Within r2SCAN, L12 FeNi3 is found to have a magnetization M of 1.33 μB per atom. Measurements on FeNi3 (Pm-3m) find a saturation moment per atom of 1.2 μB (Cu3Au type, ordered, approximate). GdCd4O(BO3)3 (#8) was studied in PBE0 (remark: in its own antiferromagnetic order), where its magnetization M equals 0.00 μB per atom. Within HSE06, LiCuVO4 (#74) (remark: in its own antiferromagnetic order) is found to have a magnetization M of 0.00 μB per atom. Experiment gives it a saturation moment per atom of 0.1643 μB (single crystal, in a saturating field, along c, 1.3 K, pulsed-field magnetisation). Within r2SCAN, post-perovskite CaIrO3 (remark: in its own antiferromagnetic order) is found to have a magnetization M of 0.00 μB per atom. Experiment gives it a saturation moment per atom of 0.008 μB (polycrystal, 5 K, SQUID magnetometry). C14 ScFe2 (#194) was studied in HSE06, where its magnetization M equals 1.39 μB per atom. Measurements on ScFe2 (P63/mmc) find a net moment of 0.967 μB/atom (at 4.2 K, by magnetometry). Within r2SCAN+rVV10, 1T-CrTe2 (#164) is found to have a magnetization M of 0.85 μB per atom. Experiment gives CrTe2 (P-3m1) a saturation moment per atom of 0.7 μB (magnetisation). Within r2SCAN+U+rVV10, TiOCl (Pmmn) (remark: in its own antiferromagnetic order) is found to have a magnetization M of 0.00 μB per atom. Within PBE0, rock-salt SmTe (Fm-3m) (4f electrons in the valence) is found to have a magnetization M of 3.00 μB per atom. α-VIr was studied in SCAN, where its magnetization M equals 0.00 μB per atom. Within r2SCAN+D3, Tl2CeP2S7 (P21/c) (remark: D3 may have made this false) is found to have a magnetization M of 0.08 μB per atom. UO2 (#225) was studied in vdW-DF-cx, where its magnetization M equals 0.67 μB per atom. Within SCAN, β-MnS (remark: in its own antiferromagnetic order) is found to have a magnetization M of 0.00 μB per atom. Within vdW-DF2, Fe2SiO4 (#62) is found to have a magnetization M of 0.00 μB per atom. Within PBEsol, spinel CdFe2O4 (Fd-3m) is found to have a magnetization M of 0.29 μB per atom. C15 HfV2 (#227) was studied in vdW-DF-cx, where its magnetization M equals 0.00 μB per atom. CuFeSe2 (#111) was studied in PBE+U, where its magnetization M equals 0.01 μB per atom. Ba3NiTa2O9 (P-3m1) was studied in r2SCANh (remark: in its own antiferromagnetic order), where its magnetization M equals 0.00 μB per atom. Within HSEsol, spinel LiTi2O4 is found to have a magnetization M of 0.14 μB per atom. Td-WTe2 was studied in LAK, where its magnetization M equals 0.00 μB per atom. orthorhombic HoFeO3 was studied in r2SCAN+D4 (remark: in its own antiferromagnetic order; 4f moments left out), where its magnetization M equals 0.00 μB per atom. As measured, it has a saturation moment per atom of 0.0082 μB (orthoferrite, in a saturating field, weak ferromagnetic moment of canted antiferromagnet). α-LiFePO4 was studied in PBEsol (remark: in its own antiferromagnetic order), where its magnetization M equals 0.00 μB per atom. When it is measured, the saturation moment per atom is 0.6286 μB (orthorhombic olivine, single crystal, in a saturating field, 5 K, pulsed-field magnetization). delafossite CuFeO2 (#166) was studied in r2SCAN+D3 (remark: in its own antiferromagnetic order), where its magnetization M equals 0.00 μB per atom. In the lab, it shows a saturation moment per atom of 1.25 μB (delafossite, rhombohedral, powder, in a saturating field, 8 K, pulsed-field magnetization). SmRh2 (Fd-3m) was studied in rev-vdW-DF2 (remark: 4f moments left out), where its magnetization M equals 0.00 μB per atom. Experimentally, it has a saturation moment per atom of 0.11 μB (polycrystal, 2 K, vibrating sample magnetometry at 5 T). Fe2As (P4/nmm) was studied in LDA (remark: in its own antiferromagnetic order), where its magnetization M equals 0.00 μB per atom.